DFT results

Q: What does HSE06 hybrid DFT give for Ru2PtAl3 intermetallic (P2/m)?
A: The density of states within about 0.4 eV of the Fermi level is 0.187 states/eV per atom.

Q: What does PET-OMAD-S (machine-learned potential) give for marshite (CuI) (remark: without LO-TO splitting)?
A: The top optical phonon is 144 cm⁻¹.
As measured, it has a highest zone-centre phonon of 126 cm⁻¹ (300 K, inelastic neutron scattering).

Task: estimate the DFT (PBEsol) result for the zirconium tantalum niobium silicide ZrTa2NbSi2 (Cm).
Answer: volume 16.5 Å³ per atom

Q: What does rev-vdW-DF2 give for TlGaCl3F3 (P1) (remark: doubtful: it includes the strain energy of another functional's geometry)?
A: The energy of formation is -1.57 eV per atom.